Calculated properties

Compound & Space group & System & Method & Remark & Result & experimental value \\
\hline
monoclinic CuAu2FrSe2 & C2/m & uniaxial strain ∥ [010]: -1% & TASK & - & computed min. direct gap 2.430 eV & - \\
CrVO4-type gallium phosphate & - & - & SOGGA11 & - & computed min. direct gap 3.791 eV & GaPO4 (P3121): band gap = 7.1 eV \\
CdHgS2 & R3m & - & DD-r²SCANH & - & computed min. direct gap 1.138 eV & - \\
rhombohedral Pb2AlNaO6 & R3 & - & DFT (r2SCAN) & - & computed min. direct gap 1.100 eV & - \\
monoclinic AuKCs3I2Cl & Pm & using the Cs3RbAuI2Cl cell parameters & hybrid DFT (HSE06) & - & computed min. direct gap 4.067 eV & - \\
tetragonal ZnBeGe2As4 & I-4 & - & TASK & - & computed min. direct gap 1.607 eV & - \\
trigonal WMoNaK3O8 & P3m1 & uniaxial [11-20] strain of +1%, laterally clamped & hybrid DFT (HSE06) & doubtful: the cells may differ in a second way, such as a distortion that only some of them made, so their differences needn't come from the stated change & computed min. direct gap 6.368 eV; E_strain 0.144 meV/atom; uniaxial stress (+ tensile, − compressive) 0.308 GPa & - \\
orthorhombic B3P2Sb & Imm2 & uniaxial [100] strain of +3.6%, laterally clamped & DD-RSH-CAM & - & computed min. direct gap 1.424 eV & - \\
monoclinic Tl2NaKO2 & Cm & - & hybrid DFT (HSE06) & - & computed min. direct gap 2.409 eV; directionally averaged hole effective mass (harmonic mean) 1.356 mₑ; Voigt–Reuss–Hill shear modulus 11.29 GPa; VRH Young's modulus 28.52 GPa; Poisson's ratio (Hill) 0.264; longitudinal wave speed cL in a polycrystal 2.385 km/s & - \\
triclinic CuLu3O6 & P-1 & uniaxial strain ∥ [100]: +1% & DFT (r2SCAN) & - & computed min. direct gap 1.094 eV & - \\
hexagonal AgBa2LiAs2 & P-6m2 & using the LiBa2AgP2 cell parameters & mTASK & - & computed min. direct gap 1.461 eV & - \\
tetragonal Al2GaBN4 & I-4 & - & hybrid DFT (HSE06) & - & computed min. direct gap 4.319 eV & - \\